[HSE06@PBE] ordered H2Mg0.5Zn0.5O2 in C2/m, uniaxial strain ∥ [010]: +1.5%: computed E_g = 5.0 eV
[CHGNet 0.3.0 (machine-learned potential)] ordered AlAs0.125P0.375Sb0.5 in R3m, under 4.5 GPa pressure: volume per atom = 23 Å³ per atom
[DFT (LDA)] YCs2AsSe in P-6m2, under biaxial strain of +2% in the (0001) plane: lattice strain perpendicular to the (0001) planes = -1.279 %
[PET-OMAD-S (machine-learned potential)] WVN2 in Imm2, under biaxial strain of +1% in the (010) plane: volume per atom = 9 Å³ per atom
[PET-MAD-S 1.6 (machine-learned potential)] TiVC2 in P4/mmm: enthalpy of formation = -0.8 eV atom⁻¹
[DFT-PBEsol] SnPbO2Te in I4mm, lattice fixed to that of PbSnO2Se: computed E_g = 0.0 eV
[DFT-PBE] HgZn2Sn in F-43m, at 4 GPa: average v_F = 11.98 10⁵ m/s
[LAK] SnNiAg2 in F-43m, uniaxial strain ∥ [001]: -0.5%: computed E_g = 0.0 eV
[DFT-PBE] Ni2IrCoSi8 in R-3m, uniaxial strain ∥ [0001]: +2% (remark: doubtful: it includes the strain energy of another functional's geometry): E(ε) − E(0) = 0.572 meV atom⁻¹
[DFT-PBE] ordered Sn0.25Ge0.25Si0.5O2 in Pm: lattice constant a = 4.409 Å, unit-cell parameter b = 2.888 Å, c-axis length = 8.986 Å, crystal density = 5.449 g/cm^3, nearest-neighbor distance averaged over all atoms = 1.851 Å, conventional unit cell angle β = 90.10 °
[DFT-r2SCAN] NiSiC in F-43m: volume per atom = 11 Å³ per atom
[PBE+U] wolframite-type nickel(II) tungstate, opposite spins on successive (001) layers: maximum local spin moment = 1.704 Bohr magnetons [experimental value: NiWO4 (P2/c): ordered moment 2.25 μB (single crystal, for Ni, single-crystal neutron diffraction)]